Calculated properties

At the DFT-r2SCAN level, Cu6GaSb (Pmm2) (+4.5% shear strain between [001] and [100]) shows a density of states within about 0.2 eV of the Fermi energy of 0.259 states/eV per atom, an elastic strain energy of 4.173 meV per atom and a shearing stress (τ) of 2.330 GPa.
According to SOGGA, Fe3Ni (Immm) (at 8 GPa) has a density of states within about 0.2 eV of the Fermi energy of 1.182 states/eV per atom, a Fermi velocity averaged over the Fermi surface of 2.457 10⁵ m/s, a spin polarization near the Fermi level of -31.20 % and a maximum local spin moment of 2.463 μ_B.
According to GLLB-SC, C4H6Cl10Si4 (P-1) has a calculated minimum direct band gap of 8.193 eV.
At the DFT-PBEsol level, TaNbC2 (P-6m2) (at 20 GPa) shows an atomic volume of 10.4 Å³ per atom.
According to PET-OMat-S (machine-learned potential), Y2HfCu6 (P6/mmm) (remark: without LO-TO splitting) has a highest Γ-point phonon frequency of 246 1/cm.
At the DFT-HSE06 level, TiVO4 (Pmc2_1) shows a maximum local spin moment of 0.838 μ_B.
At the DFT-r2SCAN level, Sn3Mn3Se2Te4 (P3m1) shows a net spin moment of 1.19 μB per atom.
At the DFT-PBEsol level, TaCo (Pm-3m) (-3% biaxial strain in the (001) plane) (remark: not the ground state; doubtful) shows a density of states within about 0.2 eV of the Fermi energy of 1.308 states/eV per atom, a magnetocrystalline anisotropy energy (positive for an easy axis) of 0.392 meV per atom, a magneto-crystalline anisotropy energy (MAE) per volume (positive values favour an easy axis) of 4.492 MJ/m³ and an elastic strain energy of -8.930 meV per atom.
According to r2SCAN+D3(BJ), C4H11NO2S (Pmn2_1) (+2.25% shear strain between [100] and [001]) has an electron effective mass m* of 0.99 m0.
According to rVV10, C4H12F4O2S2Sn2 (P-1) (at 4.5 GPa) (remark: without LO-TO splitting) has a highest Γ-point phonon frequency of 3136 1/cm.
According to PET-OMat-S (machine-learned potential), Ta3V4 (I4/mmm) has a ΔHf of 0.03 eV atom⁻¹.
At the DFT-HSE06 level, Hf4TaC5 (I4/m) (remark: doubtful: it includes the strain energy of another functional's geometry) shows a ΔHf of -1.03 eV atom⁻¹.
According to HISS, Fe3GaC2 (P63/mmc) has a net spin moment of 1.12 μB per atom.
At the DFT-HSE06 level, Rb2CuAuI6 (I4/mmm) shows an atomic volume of 41.8 Å³ per atom.
According to PET-MAD-S 1.6+D3(BJ) (machine-learned potential), Sc2H2FBr3 (P3m1) has a bulk modulus B0 of 43 GPa.
At the DFT-PBEsol level, RbHSe (P2_1/m) shows an atomic volume of 28.1 Å³ per atom.
At the evGW@r2SCAN level, Mg3Nb6O11 (P-3m1) (-0.75% biaxial strain in the (10-10) plane) shows a calculated minimum direct band gap of 1.914 eV.
At the PET-OMat-S (machine-learned potential) level, Nb5CN4 (R-3m) (at 3 GPa) shows an atomic volume of 11.0 Å³ per atom.
At the HSE06+D3 level, GaSBr (Amm2) shows a mass per unit volume of 3.294 g/cm3, a mean nearest-neighbor separation of 2.217 Å, a length of lattice vector a of 3.616 Å, a b lattice parameter of 7.400 Å, a c of 6.846 Å and an average Br-site bond length (first coordination sphere) of 2.267 Å.
According to DFT-r2SCAN, Nb15Co (Cmmm) (-0.8% uniaxial strain along [010]) has an atomic volume of 17.4 Å³ per atom.
According to DFT-PBEsol, MgCdHg2Te4 (I-42m) has an atomic volume of 34.2 Å³ per atom.
At the DFT-r2SCAN level, stannite-type CuMn2InSe4 (I-42m) (+1% uniaxial strain along [110]) shows a hole eff. mass (directional harmonic avg.) of 0.734 m0, a maximum local spin moment of 4.358 μ_B, an elastic strain energy of 0.403 meV per atom and an axial stress under uniaxial loading (tensile positive) of 0.528 GPa.
According to DFT-r2SCAN, KCaHgSb (P-43m) (on the lattice of KBaHgSb) has a shear modulus (VRH average) of 10.39 GPa, a polycrystalline Young's modulus (Hill) of 24.43 GPa, a C11 of 35.58 GPa, a C12 of 1.08 GPa and a C44 of 7.30 GPa.
At the DFT-r2SCAN level, SrCaAg2O4 (C2/m) shows an atomic volume of 14.5 Å³ per atom.
Experiment gives C4H3BrN2 (P21/c) at ambient pressure a volume of 12.61 Å³/atom (193 K, diffraction). According to r2SCAN+D3(BJ), C4H3BrN2 (P2_1/c) (at 1 GPa) has an atomic volume of 11.3 Å³ per atom.
According to DFT-r2SCAN, Cu2TiSe2Te (Imm2) (+1.5% biaxial strain in the (001) plane) has a hole eff. mass (directional harmonic avg.) of 0.595 m0, an elastic strain energy of 1.881 meV per atom and a mean in-plane normal stress in the tension-positive convention of 0.899 GPa.
At the DFT-r2SCAN level, Y5ScFe2O2 (Amm2) (remark: doubtful: it includes the strain energy of another functional's geometry) shows a ΔHf of -1.16 eV atom⁻¹.
At the rev-vdW-DF2 level, AlSCl (R3m) (+1.6% uniaxial strain along [11-20]) shows an atomic volume of 23.3 Å³ per atom.
At the DFT-PBEsol level, KNaMnCl6 (C2) (spins up-up-down) shows a maximum local spin moment of 2.672 μ_B and an energy relative to the ferromagnetically initialized state of -0.603 meV per Mn atom.
At the DFT-PBEsol level, Co3Cu3Sn2 (Pmmm) shows a ΔHf of 0.08 eV atom⁻¹.
At the DFT-PBEsol level, MgCoAl4O8 (F-43m) shows a hole eff. mass (directional harmonic avg.) of 4.019 m0, a shear modulus (VRH average) of 95.28 GPa, a polycrystalline Young's modulus (Hill) of 246.2 GPa, a C11 of 274.7 GPa, a C12 of 158.7 GPa and a C44 of 132.8 GPa.
At the PBEsol+D3(BJ) level, C10H6Te2 (P-1) (at 0.5 GPa) shows a hole eff. mass (directional harmonic avg.) of 1.843 m0.